[PBEsol] Sn2Au2CuAg (Immm): mean density of states in a window of roughly ±0.2 eV centred on E_F = 0.359 states/eV per atom
[r²SCAN] LiBaAs (P-6m2) (remark: doubtful): lowest q = 0 optical phonon frequency ν_opt (minus sign if imaginary) = 84.02 1/cm
[r2SCAN+rVV10] AgCuCo2Nb2 (Pmma), [100], [010] shear strain component = +4.5%: magnetic moment = 0.68 μB per atom
[Tersoff (force field)] Ge5Si7 (P3m1), -1% biaxial strain in the (10-10) plane: energy difference ΔE with respect to the unstrained lattice = 2.478 meV/atom, half-trace of the in-plane stress tensor (compression negative) = -1.913 GPa
[r2SCAN+rVV10] PdPtCo2 (P4mm), under biaxial strain of -3.6% in the (110) plane: mean density of states in a window of roughly ±0.4 eV centred on E_F = 0.814 states/eV per atom, spin polarization around the Fermi energy = -66.25 %, largest local magnetic moment (spin contribution) = 2.206 μ_B
[Stillinger-Weber (force field)] ordered CdS0.25Se0.5Te0.25 (P3m1), under biaxial strain of +2% in the (0001) plane: cell volume per atom = 29.2 Å³/atom
[PBE+U] Ta3SbO10 (Pmm2): theoretical VBM–CBM gap = 0.83 eV
[LAK] In2NSb (R3m) (remark: doubtful): mean Fermi velocity ⟨v_F⟩ = 5.597 10⁵ m/s
[LDA] rock-salt NbC (Fm-3m), +1.6% biaxial strain in the (001) plane (remark: without LO-TO splitting): top zone-centre optical mode = 567 1/cm; vs experiment: unstrained NbC (Fm-3m): zone-centre TO phonon = 17 THz (zone-centre optical mode, TO and LO not distinguished)
[HSE06] PdPtSe2S2, two-dimensional structure: valence band maximum below the vacuum level = 6.14 eV
[SevenNet-l3i5 (machine-learned potential)] TiPb2SiO6 (P4/mmm): cell volume per atom = 11.5 Å³/atom
[HSE06] V2CaO6 (C2/m), uniaxially strained by +1% along [001]: theoretical minimum vertical band gap = 4.541 eV
[AM05] BiHgLi2 (F-43m): formation energy per atom = -0.27 eV atom⁻¹
[PBEsol] hcp Co: unit cell dimension a = 2.453 angstrom, lattice parameter c = 3.962 angstrom, mass density = 9.476 g/cm^3, average nearest-neighbor distance = 2.435 angstrom; vs experiment: a = 2.51 Å (hexagonal), density = 8.9 g/cm³ (α, hexagonal)
[PBE] TaTiC2 (P-6m2): mean density of states in a window of roughly ±0.4 eV centred on E_F = 0.478 states/eV per atom
[PBE] AlInAsN (Pmm2), under biaxial strain of -1.5% in the (001) plane (remark: doubtful: the k-mesh, or the interpolation on it, may be too coarse): mean density of states in a window of roughly ±0.2 eV centred on E_F = 0.269 states/eV per atom
[r²SCAN] ordered Hf0.25Zr0.25Ti0.5O2 (C2/m), ε_biax = +1% in the (100) plane, all other strains zero: hole effective mass (harmonic mean over directions) = 1.984 m₀, energy difference ΔE with respect to the unstrained lattice = 3.550 meV/atom, half-trace of the in-plane stress tensor (compression negative) = 5.283 GPa
[PBEsol] B1 AlN, under biaxial strain of +2% in the (111) plane: low-frequency dielectric constant = 21.0; vs experiment: unstrained AlN (P63mc): static permittivity = 8.8 (at 10 GHz)
[PBE+U] NbV3O8 (Cm): theoretical gap between occupied and unoccupied bands at the sampled k-points (may overestimate the band gap, reported as 0 below 0.1 eV) = 0.46 eV
[rigid-ion Morse (force field)] Li8GeO6 (P6_3cm), uniaxially strained by +3% along [1-100]: energy difference ΔE with respect to the unstrained lattice = 2.570 meV/atom, σ_uniaxial (tensile > 0) = 2.851 GPa
[PBEsol] ordered ScIn0.5Ga0.5Se3 (P-6m2): theoretical VBM–CBM gap = 0.00 eV
[WC] ordered ZnSe0.5Te0.5 (R3m): theoretical VBM–CBM gap = 0.35 eV; vs experiment: ZnSe0.5Te0.5 (alloy, F-43m): band gap = 2.3 eV
[optB88-vdW] ordered CsPbCl1.5Br1.5 (P-4m2), under biaxial strain of +1% in the (001) plane: theoretical minimum vertical band gap = 1.772 eV; vs experiment: unstrained CsPbCl1.5Br1.5 (alloy, Pnma): band gap = 2.72 eV
[HSE06@PBE] ordered Sn0.5Ge0.5S0.5Te0.5 (R3m), [1-100], [0001] shear strain component = +2.25%: theoretical VBM–CBM gap = 0.49 eV